tetragonal Ni12FeMn3 [No. 123] (+4.5% biaxial strain in the (001) plane, other dimensions held) was studied in LDA, where its mean distance to the closest neighbouring atom equals 2.492 Å, its shortest bond length from Mn to its first coordination sphere equals 2.496 Å and its distance from Mn to its farthest first-shell neighbor equals 2.552 Å. Experimentally, AsI3 (R-3) has a density of 4.73 g/cm³ (hexagonal, 298 K) and a = 7.19, c = 21.36 Å (trigonal, D0_5 type). Within PBE+D3(BJ), rhombohedral AsI3 [No. 148] is found to have a volumetric mass density of 5.225 g cm⁻³, a mean distance to the closest neighbouring atom of 2.828 Å, a unit-cell parameter a of 7.081 Å, a length of lattice vector c of 20.01 Å and an average nearest-neighbor distance at the 6-coordinate As site of 2.869 Å. trigonal MnLi2N2 [No. 164] (+0.75% uniaxial strain along [1-100]) was studied in PET-OMat-S (machine-learned potential), where its cell volume per atom equals 8.5 Å^3/atom. In the lab, Ga2AlN3 (alloy, P63mc) shows a band gap of 4.09 eV (film, photoluminescence peak). Ga2AlN3 [P63mc] was studied in PBE0@PBE, where its calculated VBM–CBM gap equals 4.50 eV. When CdS (F-43m) is measured, the volume is 24.81 Å³/atom (diffraction). CdS [P3m1] was studied in PET-OMat-S (machine-learned potential), where its cell volume per atom equals 26.1 Å^3/atom. Within PBE, orthorhombic Ni3PtCo2Fe2 [No. 25] (-2.4% uniaxial strain along [100], other dimensions held) is found to have a mean distance to the closest neighbouring atom of 2.485 Å, a shortest bond length from Pt to its first coordination sphere of 2.537 Å and a distance from Pt to its farthest first-shell neighbor of 2.610 Å. cubic CoRhNi2 [No. 225] was studied in LDA, where its DOS within ~0.2 eV of EF equals 1.832 states/eV per atom, its mean carrier speed at the Fermi energy equals 1.908 10⁵ m/s, its spin polarization near EF equals -40.93 % and its maximum local spin moment equals 1.711 μB. Within HSE06@PBE, trigonal Sn3S5Se [No. 156] (+3% uniaxial strain along [0001], other dimensions held) is found to have a calculated lowest direct band-gap energy E_dir of 1.926 eV. trigonal PtCuAsI [No. 156] was studied in PBE (remark: doubtful), where its cell volume per atom equals 22.2 Å^3/atom. Within PET-OMAD-S (machine-learned potential), tetragonal Al4CuRh [No. 97] (+2.4% uniaxial strain along [001]) is found to have a total energy per atom referenced to zero strain of 3.252 meV atom⁻¹ and an applied uniaxial stress (σ > 0 for tension) of 2.741 GPa. monoclinic SnVS4 [No. 12] (+0.8% uniaxial strain along [001]) was studied in PBE+D3(BJ), where its DOS within ~0.2 eV of EF equals 0.443 states/eV per atom, its spin polarization near EF equals 54.80 %, its maximum local spin moment equals 0.752 μB, its total energy per atom referenced to zero strain equals 0.408 meV atom⁻¹ and its applied uniaxial stress (σ > 0 for tension) equals 0.945 GPa. Within r2SCAN, CsZn4As3 [P4/mmm] (on the lattice of RbZn4As3) is found to have a calculated VBM–CBM gap of 0.15 eV. orthorhombic Ag2AuCo [No. 25] was studied in PET-OMat-S (machine-learned potential), where its bulk modulus B0 equals 112 GPa. Ba2ZrTiO6 [P4/mmm] (+2.4% uniaxial strain along [110], other dimensions held) was studied in PBE, where its hole conductivity effective mass (directional harmonic mean) equals 1.319 m0, its total energy per atom referenced to zero strain equals 6.668 meV atom⁻¹ and its applied uniaxial stress (σ > 0 for tension) equals 6.346 GPa. A sheet of InGaSe2 (+1.6% uniaxial strain along a shortest lattice vector) was studied in HSE03 (remark: doubtful), where its electron affinity (EA) equals 4.29 eV. Within EAM (force field), tetragonal Cu8PdMg3 [No. 115] is found to have a cell volume per atom of 14.7 Å^3/atom. Within PET-MAD-S 1.6+D3(BJ) (machine-learned potential), triclinic InAlGa2Y2N6 [No. 1] is found to have a cell volume per atom of 13.6 Å^3/atom. Within PET-OMat-S (machine-learned potential), tetragonal IrTiSr2S6 [No. 87] is found to have a cell volume per atom of 21.0 Å^3/atom. hexagonal CoInO3 [No. 194] was studied in MACE-MPA-0 (machine-learned potential), where its minimum optical phonon frequency ω_min at the Γ point (imaginary modes negative) equals -71.65 1/cm. rhombohedral Sc2BiAlO6 [No. 155] was studied in MACE-MPA-0 (machine-learned potential), where its Voigt–Reuss–Hill shear modulus equals 36.36 GPa, its Hill Young's modulus EH equals 100.1 GPa, its C11 equals 241.0 GPa, its C12 equals 145.5 GPa, its C13 equals 81.06 GPa and its C33 equals 165.0 GPa. monoclinic AuInP2O6 [No. 5] was studied in MACE-MPA-0+D3(BJ) (machine-learned potential), where its cell volume per atom equals 14.6 Å^3/atom. orthorhombic CuPt2Fe [No. 47] (+1% uniaxial strain along [010]) was studied in EAM (force field), where its cell volume per atom equals 12.8 Å^3/atom. Within PBE, trigonal MgPbSe2 [No. 156] is found to have a calculated VBM–CBM gap of 1.05 eV. In experiments on Sc2O3 (cubic, Ia-3), the band gap is 6.0 eV. B-type Sc2O3 [C2/m] was studied in HSE06, where its calculated VBM–CBM gap equals 5.26 eV.